First-principles data

| Formula | Symmetry | Case | measured | Theory | Result |
|---|---|---|---|---|---|
| GaSe | - | freestanding sheet | - | r2SCAN meta-GGA | IP 6.0 eV |
| monoclinic PdNiGeSi | P2$_{1}$/m | - | - | DFT (PBEsol) | average volume per atom 14 Å3/atom |
| tetragonal LaYAl$_{2}$O$_{6}$ | I$\bar{4}$2m | - | - | HSE06@PBE | calculated minimum direct energy gap 5.459 eV |
| cubic CaF$_{2}$ | - | - | smallest direct gap 12.1 eV (far-UV reflectance) | HSEsol | calculated minimum direct energy gap 9.640 eV |